DFT results

Task: estimate the r²SCAN+rVV10 result for Ge2Mn3Ru3 (Amm2) (remark: doubtful).
Answer: volume 13.8 Å³ per atom

Task: estimate the GGA-PBEsol result for N6NbTa5 (P-6).
Answer: lattice constant a 5.186 Å, lattice constant c 5.794 Å, density 13.31 g/cm³, mean distance to the nearest neighbour 2.076 Å, shortest distance from N to its first shell of neighbours 2.037 Å and longest distance from N to its first shell of neighbours 2.163 Å

Task: estimate the GGA-PBEsol result for a sheet of antimony telluride.
Answer: electron affinity 4.13 eV

Q: What does GGA-PBE give for CoCuZr4 (I422)?
A: The density is 7.242 g/cm³, the mean distance to the nearest neighbour is 2.721 Å, the lattice constant a is 6.537 Å, the lattice constant c is 5.231 Å and the mean distance from the Cu site to its 10 nearest neighbours is 2.742 Å.

Task: estimate the GGA-PBEsol result for Ga3PAsSb (P3m1) (remark: doubtful).
Answer: elastic constant C44 34.12 GPa, Poisson's ratio (Hill average) 0.263, Vickers hardness (empirical estimate) 5.548 GPa, longitudinal speed of sound in a polycrystal 4.729 km/s, transverse speed of sound in a polycrystal 2.683 km/s and elastic Debye temperature 309.3 K

Q: What does r2SCAN meta-GGA give for Al3InN4 (Cm)?
A: The volume is 11.6 Å³ per atom.

Q: What does SevenNet-l3i5 (machine-learned potential) give for CdO2Zn (Pmc21)?
A: The bulk modulus is 112 GPa.

Task: estimate the MACE-MPA-0 (machine-learned potential) result for MgSe6Zn5 (R3).
Answer: volume 24.3 Å³ per atom

Task: estimate the GGA-PBEsol result for CaGaGeH (P3m1) (remark: doubtful: it includes the strain energy of another functional's geometry).
Answer: formation energy -0.48 eV per atom

Task: estimate the r2SCAN meta-GGA result for YSc2InN4 (R3m).
Answer: hole mass (harmonic mean over directions) 0.425 m_e

Q: What does GGA-PBEsol give for N8Sc7Y (P2/m) ((001) biaxial strain, ε = -1.5%)?
A: The volume is 11.3 Å³ per atom.

Task: estimate the GGA-PBEsol result for Ba6GeO10Si (I-42m) ((110) biaxial strain, ε = -1%) (remark: doubtful).
Answer: hole mass (harmonic mean over directions) 1.116 m_e

Q: What does GGA-PBE give for 2H-copper scandium oxide (P63/mmc)?
A: The static dielectric constant is 14.1.

Task: estimate the PET-OMat-S (machine-learned potential) result for HfNbVWO8 (Pmmm).
Answer: lowest optical phonon at the zone centre (negative if imaginary) -412.5 cm⁻¹

Q: What does LCBOP (force field) give for carbon (Fd-3m) (under an applied pressure of 6 GPa)?
A: The volume is 5.6 Å³ per atom.
Experiment gives C (Fd-3m) at ambient pressure a volume of 5.67 Å³/atom (323 K, diffraction).

Q: What does TPSS give for Mo5Ni (P-6m2)?
A: The calculated band gap is 0.00 eV.